formula & symmetry & system & measured & method & result \\
\hline
sodium silver scandium chloride NaAg$_{2}$ScCl$_{6}$ & R$\bar{3}$ & +2% uniaxial strain along [1-100] & - & r2SCAN & lattice constant a 6.933 Å; lattice constant c 17.60 Å; density 3.422 g/cm³; mean distance to the nearest neighbour 2.551 Å; shortest distance from Sc to its first shell of neighbours 2.497 Å; longest distance from Sc to its first shell of neighbours 2.503 Å \\
intermetallic In$_{4}$Sn & C2/m & -0.75% biaxial strain in the (001) plane & - & r2SCAN & lattice constant a 5.548 Å; lattice constant b 3.464 Å; lattice constant c 13.65 Å; density 7.320 g/cm³; mean distance to the nearest neighbour 3.259 Å; shortest distance from In to its first shell of neighbours 3.251 Å \\
ordered In$_{0.5}$Ga$_{0.5}$As$_{0.75}$Sb$_{0.25}$ & P3m1 & +0.8% uniaxial strain along [1-100] & - & r2SCAN & lattice constant a 4.250 Å; lattice constant c 14.04 Å; density 5.442 g/cm³; mean distance to the nearest neighbour 2.555 Å; shortest distance from Sb to its first shell of neighbours 2.734 Å; longest distance from Sb to its first shell of neighbours 2.821 Å \\
strontium iridium arsenide SrIr$_{2}$As$_{2}$ & I4/mmm & - & - & r2SCAN & lattice constant a 4.052 Å; lattice constant c 12.28 Å; density 10.24 g/cm³; mean distance to the nearest neighbour 2.632 Å \\
TaVIr6Al4 & I4/mmm & - & - & PBEsol & lattice constant a 4.073 Å; lattice constant c 19.93 Å; density 15.00 g/cm³; mean distance to the nearest neighbour 2.599 Å; shortest distance from Al to its first shell of neighbours 2.568 Å; longest distance from Al to its first shell of neighbours 2.581 Å \\
intermetallic HfPd$_{3}$ & Pm$\bar{3}$m & - & - & r2SCAN & lattice constant a 3.981 Å; density 13.10 g/cm³; mean distance to the nearest neighbour 2.815 Å; mean distance from Pd to its 12 nearest neighbours 2.815 Å \\
strontium nickel silicide Sr$_{2}$NiSi$_{3}$ & Pmm2 & - & - & r2SCAN & lattice constant a 3.947 Å; lattice constant b 4.717 Å; lattice constant c 7.143 Å; density 3.973 g/cm³; mean distance to the nearest neighbour 2.623 Å \\
Al$_{2}$NP & Pmn2$_{1}$ & -1.5% biaxial strain in the (001) plane & - & r2SCAN & lattice constant a 3.373 Å; lattice constant b 6.078 Å; lattice constant c 5.578 Å; density 2.874 g/cm³; mean distance to the nearest neighbour 2.001 Å; shortest distance from Al to its first shell of neighbours 1.891 Å \\
BaSrO2 & P4/mmm & - & - & r2SCAN & lattice constant a 3.800 Å; lattice constant c 5.369 Å; density 5.504 g/cm³; mean distance to the nearest neighbour 2.684 Å; mean distance from Ba to its 6 nearest neighbours 2.686 Å \\
ordered Hf$_{0.5}$Zr$_{0.5}$STe & Cm & -1% biaxial strain in the (100) plane & - & r²SCAN+D3(BJ) & lattice constant a 14.06 Å; lattice constant b 3.787 Å; lattice constant c 6.508 Å; density 6.104 g/cm³; mean distance to the nearest neighbour 2.645 Å; shortest distance from S to its first shell of neighbours 2.508 Å \\
calcium palladium nickel phosphide CaPdNiP$_{2}$ & I$\bar{4}$m2 & +1.2% uniaxial strain along [001] & - & r2SCAN & lattice constant a 4.008 Å; lattice constant c 9.646 Å; density 5.725 g/cm³; mean distance to the nearest neighbour 2.460 Å; shortest distance from P to its first shell of neighbours 2.241 Å; longest distance from P to its first shell of neighbours 2.384 Å \\
potassium indium oxide KInO$_{2}$ & P6$_{3}$/mmc & -1% biaxial strain in the (11-20) plane & - & r2SCAN & lattice constant a 3.286 Å; lattice constant c 12.11 Å; density 5.409 g/cm³; mean distance to the nearest neighbour 2.322 Å; shortest distance from K to its first shell of neighbours 2.681 Å; longest distance from K to its first shell of neighbours 2.689 Å \\
indium aluminum nitride In$_{2}$AlN$_{3}$ & P3m1 & -1.5% uniaxial strain along [0001] & - & r2SCAN & lattice constant a 3.394 Å; lattice constant c 8.262 Å; density 6.018 g/cm³; mean distance to the nearest neighbour 2.011 Å; shortest distance from In to its first shell of neighbours 2.114 Å; longest distance from In to its first shell of neighbours 2.173 Å \\
NaCl-type chromium monocarbide & - & - & a = 4.03 Å (NaCl type) & r2SCAN & lattice constant a 4.138 Å; density 5.999 g/cm³; mean distance to the nearest neighbour 2.069 Å; shortest distance from Cr to its first shell of neighbours 2.069 Å; longest distance from Cr to its first shell of neighbours 2.069 Å \\
lanthanum platinum germanide LaPtGe$_{3}$ & I4mm & - & - & r2SCAN & lattice constant a 4.538 Å; lattice constant c 9.858 Å; density 9.027 g/cm³; mean distance to the nearest neighbour 2.641 Å \\
Ti$_{2}$FeIr$_{2}$PdAl$_{2}$ & P$\bar{4}$m2 & +2% biaxial strain in the (001) plane & - & r2SCAN & lattice constant a 4.299 Å; lattice constant c 6.075 Å; density 10.30 g/cm³; mean distance to the nearest neighbour 2.610 Å; shortest distance from Ti to its first shell of neighbours 2.589 Å; longest distance from Ti to its first shell of neighbours 3.137 Å \\
cubic boron nitride & - & - & a = 3.615 Å (zinc blende, high-pressure form), density 3.47 g/cm³ (zinc blende (c-BN)) & HSE06 & lattice constant a 3.596 Å; density 3.544 g/cm³; mean distance to the nearest neighbour 1.557 Å; mean distance from B to its 4 nearest neighbours 1.557 Å \\
Zr$_{2}$SnS$_{5}$Se & P3m1 & - & - & r²SCAN+D3(BJ) & lattice constant a 3.687 Å; lattice constant c 17.77 Å; density 4.291 g/cm³; mean distance to the nearest neighbour 2.580 Å; shortest distance from Se to its first shell of neighbours 2.683 Å; longest distance from Se to its first shell of neighbours 2.683 Å \\
PbO (lead(II) oxide) & Imm2 & -0.8% biaxial strain in the (001) plane & unstrained PbO (litharge (tetragonal), P4/nmm): density 9.3 g/cm³ & r2SCAN & lattice constant a 3.543 Å; lattice constant b 13.76 Å; lattice constant c 4.903 Å; density 9.304 g/cm³; mean distance to the nearest neighbour 2.267 Å; shortest distance from Pb to its first shell of neighbours 2.235 Å \\
Ge3Si2C & I-4m2 & at 10 GPa & - & r2SCAN & lattice constant a 3.593 Å; lattice constant c 15.42 Å; density 4.773 g/cm³; mean distance to the nearest neighbour 2.176 Å; shortest distance from Si to its first shell of neighbours 2.279 Å; longest distance from Si to its first shell of neighbours 2.289 Å \\
Cs$_{2}$P$_{2}$SO$_{5}$ & Imm2 & - & - & r2SCAN & lattice constant a 6.795 Å; lattice constant b 8.550 Å; lattice constant c 8.177 Å; density 3.075 g/cm³; mean distance to the nearest neighbour 1.940 Å; shortest distance from S to its first shell of neighbours 2.138 Å \\
Al$_{4}$CN$_{2}$O & I$\bar{4}$2m & at 9 GPa & - & r2SCAN & lattice constant a 4.321 Å; lattice constant c 8.838 Å; density 3.300 g/cm³; mean distance to the nearest neighbour 1.879 Å; shortest distance from O to its first shell of neighbours 1.923 Å; longest distance from O to its first shell of neighbours 1.923 Å \\
NiAs-type scandium monotelluride & - & - & a = 4.12, c = 6.748 Å (NiAs type), density 5.65 g/cm³ (hexagonal, 298 K) & r2SCAN & lattice constant a 4.160 Å; lattice constant c 6.864 Å; density 5.572 g/cm³; mean distance to the nearest neighbour 2.952 Å; shortest distance from Sc to another atom 2.952 Å \\
lithium niobium oxide Li$_{5}$NbO$_{5}$ & C2/m & - & - & HSE06 & lattice constant a 9.681 Å; lattice constant b 3.993 Å; lattice constant c 5.774 Å; density 3.264 g/cm³; mean distance to the nearest neighbour 1.952 Å; β of the conventional cell 108.8 ° \\
ordered ScSe$_{0.5}$S$_{0.5}$ & R3m & - & - & r2SCAN & lattice constant a 3.684 Å; lattice constant c 19.41 Å; density 4.388 g/cm³; mean distance to the nearest neighbour 2.609 Å; mean distance from Sc to its 6 nearest neighbours 2.676 Å \\
yttrium cobalt carbide YCoC$_{2}$ & Amm2 & - & a = 3.54, b = 4.52, c = 6.03 Å (on the paper's own axes) & r2SCAN & lattice constant a 3.578 Å; lattice constant b 4.478 Å; lattice constant c 5.965 Å; density 5.972 g/cm³; mean distance to the nearest neighbour 1.828 Å \\
HfTeH$_{2}$ & R3m & - & - & r2SCAN & lattice constant a 3.582 Å; lattice constant c 14.94 Å; density 9.249 g/cm³; mean distance to the nearest neighbour 2.245 Å; mean distance from Hf to its 6 nearest neighbours 2.133 Å \\
ordered HfSe$_{1.5}$Te$_{0.5}$ & P3m1 & -0.75% uniaxial strain along [1-100] & - & r²SCAN+D3(BJ) & lattice constant a 3.780 Å; lattice constant c 12.76 Å; density 7.551 g/cm³; mean distance to the nearest neighbour 2.696 Å; shortest distance from Te to its first shell of neighbours 2.867 Å; longest distance from Te to its first shell of neighbours 2.874 Å \\
ordered GaP$_{0.75}$As$_{0.25}$ & R3m & - & - & r2SCAN & lattice constant a 3.892 Å; lattice constant c 38.14 Å; density 4.447 g/cm³; mean distance to the nearest neighbour 2.369 Å \\
InGa$_{2}$PAs$_{2}$ & P3m1 & - & - & r2SCAN & lattice constant a 4.055 Å; lattice constant c 10.00 Å; density 5.072 g/cm³; mean distance to the nearest neighbour 2.442 Å \\
intermetallic VRu$_{2}$Cd & Fm$\bar{3}$m & at 10 GPa & - & r2SCAN & lattice constant a 6.085 Å; density 10.77 g/cm³; mean distance to the nearest neighbour 2.635 Å; mean distance from the Cd site to its 8 nearest neighbours 2.635 Å \\
calcium cadmium antimonide CaCd$_{2}$Sb$_{2}$ & P$\bar{3}$m1 & at 8 GPa & CaCd2Sb2 (P-3m1) at ambient pressure: a = 4.649, c = 7.597 Å (diffraction) & r2SCAN & lattice constant a 4.500 Å; lattice constant c 7.211 Å; density 6.676 g/cm³; mean distance to the nearest neighbour 2.851 Å; shortest distance from Cd to its first shell of neighbours 2.794 Å; longest distance from Cd to its first shell of neighbours 3.194 Å \\